{"formula": "W2ZrSeS5", "sg": "Cm", "xc": "DFT-LDA", "calculated band gap [eV]": 0.00}
{"formula": "MoW4TaAs6", "sg": "P3m1", "xc": "WC", "calculated band gap [eV]": 0.00}
{"formula": "ordered Sr0.5Ca0.5Si0.75Ge0.25N", "sg": "Pm", "xc": "HSE06 hybrid DFT", "calculated band gap [eV]": 0.00}
{"formula": "C10H20MgO12", "sg": "P-1", "case": "pressure: 0.5 GPa", "xc": "DD-r2SCANH", "calculated band gap [eV]": 6.13}
{"formula": "Ga4As3F3", "sg": "Cm", "xc": "DFT (PBEsol)", "calculated band gap [eV]": 0.76}
{"formula": "WAl8", "sg": "I4/mmm", "case": "+2% biaxial strain in the (001) plane", "xc": "HSE06 hybrid DFT", "calculated band gap [eV]": 0.00}
{"formula": "BiSeI", "sg": "P21/m", "case": "ε_biax = +1% in the (100) plane", "observed": "unstrained BiSeI (Pnma): band gap = 1.31 eV (single crystal, optical measurement)", "xc": "HSE06+D3(BJ)", "calculated band gap [eV]": 1.85}
{"formula": "ordered Li2BiAlSe1.5S2.5", "sg": "P1", "xc": "ωB97X", "calculated band gap [eV]": 6.10}
{"formula": "C2Cl16Si6", "sg": "P-1", "case": "pressure: 3 GPa", "xc": "r2SCAN+D3(BJ)", "calculated band gap [eV]": 4.87}
{"formula": "TaGaO4", "sg": "P21212", "observed": "TaGaO4 (P2/c): band gap = 4.61 eV (powder, diffuse reflectance)", "xc": "GW (G₀W₀@r2SCAN)", "calculated band gap [eV]": 4.52}
{"formula": "Al2Se3", "sg": "Pna21", "case": "uniaxial strain ε = +0.8% along [100]", "observed": "unstrained Al2Se3 (defect wurtzite, P63mc): band gap = 3.1 eV (300 K)", "xc": "DFT (PBEsol)", "calculated band gap [eV]": 0.95}
{"formula": "PNO2F6", "sg": "C2/m", "case": "at 1 GPa", "xc": "GW (G₀W₀@r2SCAN)", "calculated band gap [eV]": 9.72}
{"formula": "BiCs3Br6", "sg": "Fm-3m", "xc": "r2SCAN+D4", "calculated band gap [eV]": 3.84}
{"formula": "CdPb4S4Te", "sg": "I4/m", "case": "uniaxial strain ε = +1% along [100]", "xc": "r2SCAN meta-GGA", "calculated band gap [eV]": 0.91}
{"formula": "Pd3CoFe2", "sg": "P2/m", "xc": "r2SCAN+rVV10", "calculated band gap [eV]": 0.00}
{"formula": "Pb3Cl4Br2", "sg": "P-3m1", "xc": "r2SCAN meta-GGA", "calculated band gap [eV]": 3.42}
{"formula": "TaNi2LaO6", "sg": "R3", "xc": "HSE06 hybrid DFT", "calculated band gap [eV]": 4.66}
{"formula": "Ca6SnSiNF", "sg": "F-43m", "xc": "HISS", "calculated band gap [eV]": 0.86}
{"formula": "LiNbO3-type TaLiO3", "observed": "band gap = 4.7 eV", "xc": "M11", "calculated band gap [eV]": 11.00}
{"formula": "ordered LaAl0.75Ga0.25", "sg": "C2/m", "xc": "r2SCAN meta-GGA", "calculated band gap [eV]": 0.00}
{"formula": "CsHS", "sg": "P21/m", "case": "at the lattice parameters of CsHSe", "xc": "HSE06 hybrid DFT", "calculated band gap [eV]": 3.99}
{"formula": "ScInAl2N4", "sg": "P3m1", "case": "-3% uniaxial strain along [0001], other dimensions held", "xc": "GW (G₀W₀@PBEsol)", "calculated band gap [eV]": 3.04}
{"formula": "AlBSb2", "sg": "R3m", "case": "+1.5% biaxial strain in the (10-10) plane", "xc": "BLYP", "calculated band gap [eV]": 0.00}
{"formula": "Pt3Co3ReMn2V3", "sg": "P-1", "case": "+1.5% equibiaxial strain in (100), other strain components zero", "xc": "r2SCAN meta-GGA", "remark": "doubtful", "calculated band gap [eV]": 0.00}